| Crystal | Symmetry | Theory | Volume [Å³/atom] | experiment |
|---|---|---|---|---|
| PbCuOSe | P4/nmm | DFT-r2SCAN | 20.2 | - |
| Tb5Fe12As7 | P4/mmm | DFT-r2SCAN | 17.8 | - |
| ordered W1.5Mo1.5S10 | Pm | vdW-DF-cx | 21.8 | - |
| Zn2SiO4-III | - | DFT-r2SCAN | 12.4 | Zn2SiO4 (R-3): volume = 12.42 Å³/atom (diffraction) |
| HfOSe | P213 | DFT-r2SCAN | 16.3 | - |
| Y3S4 | I-43d | r2SCAN+rVV10 | 20.4 | - |
| CaB6O4N4 | C2/c | DFT-HSE06 | 10.1 | - |
| Zr6TiN6H2 | R-3m | DFT-r2SCAN | 11.1 | - |